DFT results

## RuN (P-62m)
DFT (PBEsol) results
mean atomic volume: 10.5 A^3/atom

## Ga4P3As (P-4m2), -0.8% biaxial strain in the (001) plane
DFT (LDA) results
mean atomic volume: 20.0 A^3/atom

## gamma′-TaCo3, +0.75% biaxial strain parallel to (110)
EAM (force field) results
mean atomic volume: 12.4 A^3/atom
lab value: unstrained TaCo3 (Pm-3m): volume 12.36 Å³/atom (diffraction)

## KTiHf2O6 (No. 38)
SevenNet-0 (machine-learned potential) results
mean atomic volume: 13.9 A^3/atom

## cubic antiperovskite Sr3PbO
revPBE+D3(BJ) results
mean atomic volume: 27.3 A^3/atom
lab value: volume 27.32 Å³/atom (diffraction)

## MgZr2N3Cl (No. 123)
MACE-MPA-0 (machine-learned potential) results
mean atomic volume: 13.9 A^3/atom

## LaGeAs (No. 119)
DFT (PBE) results
mean atomic volume: 24.7 A^3/atom

## TaSbS5 (I4mm)
DFT (PBE) results
mean atomic volume: 37.6 A^3/atom